DFT results

## CsRb2TlCl4 (I4/mmm)
GGA-PBEsol results
direction-averaged hole mass m$_{h}$ (harmonic mean): 0.672 m_e
polycrystalline shear modulus in the Voigt-Reuss-Hill approximation: 7.74 GPa
E$_{VRH}$: 20.23 GPa
C$_{11}$: 39.64 GPa
C$_{12}$: 5.85 GPa
C$_{13}$: 6.28 GPa

## InO$_{2}$Rb (R$\bar{3}$m, no. 166)
GGA-PBEsol results
m$_{e}$*: 0.27 m_e

## IrRbS$_{2}$ (R3m, no. 160)
DD-r²SCANH results
computed minimum direct band gap: 2.380 eV

## Al$_{3}$Fe$_{2}$Mn (P4/mmm, no. 123)
rev-vdW-DF2 results
atomic volume: 12.0 Å3/atom

## BIn$_{3}$P$_{3}$Sb (P3m1, no. 156)
HSE results
atomic volume: 24.1 Å3/atom

## TiCuAl2 (I-4m2)
GGA-PBEsol results
lowest q = 0 optical phonon frequency ν$_{opt}$ (minus sign if imaginary): 165.8 cm-1
phonon-limited basal-plane resistivity at room temperature: 38.00 micro-ohm cm
phonon resistivity ρ$_{ph}$ parallel to c at room temperature: 27.64 micro-ohm cm
electron-phonon coupling strength λ: 0.654
average distance an electron travels between collisions at room temperature: 3.253 nm

## TiV3Mo2Ru2N4 (C2)
optPBE-vdW results
atomic volume: 11.5 Å3/atom

## ZrWSn2Se8 (C2/m)
r²SCAN results
mean density of states in a window of roughly ±0.4 eV centred on E$_{F}$: 0.420 states/eV per atom
maximum zone-centre vibrational frequency of the computational cell: 223.8 cm-1

## Bi$_{2}$CaHfO$_{6}$ (R3, no. 146)
r²SCAN results
formation energy per atom: -2.41 eV/atom

## LiNbOsSi (F$\bar{4}$3m, no. 216)
HSE results
atomic volume: 13.6 Å3/atom

## AsBGaSb (I2$_{1}$2$_{1}$2$_{1}$, no. 24)
MS-PBEl results
formation energy per atom: 0.07 eV/atom

## AgCuSSiTe$_{3}$Zn (P1, no. 1), (001) biaxial strain, ε$_{∥}$ = +1.6%, ε$_{⊥}$ = 0
HSE results
computed minimum direct band gap: 1.052 eV
strain energy E$_{s}$: 4.538 meV atom⁻¹
average in-plane stress (σ$_{xx}$ + σ$_{yy}$)/2 (tensile > 0): 1.684 GPa

## MgCu4Sn-type LaMgNi$_{4}$
LDA results
formation energy per atom: -0.32 eV/atom

## Co$_{7}$Rh (Fm$\bar{3}$m, no. 225), at the lattice parameters of RhCu$_{7}$
rSCAN results
magnetization M: 1.78 μ_B/atom

## Ag$_{2}$MgSe$_{4}$Ti (I$\bar{4}$, no. 82)
r²SCAN results
remark: without LO-TO splitting
top zone-centre optical mode: 322 cm-1

## AgIn$_{2}$SnSr (I4mm, no. 107)
r²SCAN+rVV10 results
mean density of states in a window of roughly ±0.2 eV centred on E$_{F}$: 0.211 states/eV per atom

## Pd$_{3}$Pt (Cmmm, no. 65)
OFR2 results
mean density of states in a window of roughly ±0.2 eV centred on E$_{F}$: 1.978 states/eV per atom
avg. Fermi velocity v$_{F}$: 2.709 10⁵ m/s

## CaPbSn2Te4 (P2/m)
HSE results
computed electronic band gap: 0.88 eV

## AlSb (F-43m), +0.75% shear strain between [110] and [001]
GW (G0W0@r²SCAN) results
computed minimum direct band gap: 2.501 eV
experiment: unstrained AlSb (F-43m): smallest direct gap = 2.3 eV

## Al$_{3}$As$_{4}$B$_{3}$Sb$_{2}$ (P3m1, no. 156), (0001) biaxial strain, ε$_{∥}$ = +1.5%, ε$_{⊥}$ = 0
HSE results
computed electronic band gap: 0.00 eV

## MoPtTi$_{2}$ (Fm$\bar{3}$m, no. 225)
r²SCAN results
atomic volume: 15.4 Å3/atom

## MnCo (Pm-3m), +3.6% biaxial strain in the (110) plane, other dimensions held
GGA-PBEsol results
computed electronic band gap: 0.00 eV

## AuCuPdSn$_{2}$ (P3m1, no. 156)
PET-MAD-S 1.6 (machine-learned potential) results
lowest q = 0 optical phonon frequency ν$_{opt}$ (minus sign if imaginary): 32.32 cm-1

## LiPSSe (Pm, no. 6)
r²SCAN results
remark: without LO-TO splitting
top zone-centre optical mode: 530 cm-1